We ran HSE06 on trigonal potassium hexahydridosilicate and found that its calculated band-gap energy is 2.7 eV.
When Sc3SeS2(001) surface (space group No. 71) (22.2 Å thick film) is calculated with r2SCAN, the calculated band-gap energy is 0.0 eV.
When Sc3FeC4(010) surface (space group No. 71) (10.8 Å thick film) is calculated with HSE06, the calculated band-gap energy is 0.0 eV. When bulk Sc3FeC4 (Immm) is measured, the band gap is 0 eV (a metal, no gap).
We ran HSE06 on a (101) film of Nb2Cu (about 8 Å thick, with Li for the outermost Cu) and found that its calculated band-gap energy is 0.0 eV.
When the (010) surface of Ba2RuO2Se2 (space group C2/m) (10.0 Å film) is calculated with HSE06, the calculated band-gap energy is 0.7 eV.
We ran HSE06 on ordered Ga0.7Al0.3(110) surface (space group No. 12) (11.5 Å thick film) and found that its calculated band-gap energy is 0.0 eV.
When Pt2ZnGe2(11-20) surface (space group No. 164) (8.6 Å thick film) is calculated with HISS, the calculated band-gap energy is 0.0 eV.
We ran WC on YLuO3 (space group No. 161) and found that its calculated band-gap energy is 4.3 eV.
We ran r2SCAN on the (110) surface of Au5In (space group P2/m) (8.5 Å film) and found that its calculated band-gap energy is 0.0 eV.
We ran HSE06 on Mg5Zn(10-10) surface (space group No. 155) (7.7 Å thick film) and found that its calculated band-gap energy is 0.0 eV.
When Sc3PtZn3Si2(10-10) surface (space group No. 189) (22.5 Å thick film) is calculated with HSE06, the calculated band-gap energy is 0.0 eV.
We ran WC on Sr2Pd2Ga(010) surface (space group No. 15) (11.9 Å thick film) and found that its calculated band-gap energy is 0.0 eV.
When LaNiO3(010) surface (space group No. 15) (8.2 Å thick film) is calculated with HSE06 (remark: doubtful), the calculated band-gap energy is 0.3 eV. In the lab, bulk LaNiO3 (R-3c) shows a band gap of 0 eV (a metal, no gap).
When Hg2SeTe (space group P-4m2) is calculated with PBEsol, the calculated band-gap energy is 0.0 eV.
When a (001)-cut slab of Ba2CoN2 (thickness: approx. 13 Å, indexing: ordered cell, substitution: P for outermost N) is calculated with HSE06 (remark: doubtful), the calculated band-gap energy is 0.3 eV.
We ran r2SCAN on MgLa2O4 (space group No. 64) and found that its calculated band-gap energy is 3.6 eV.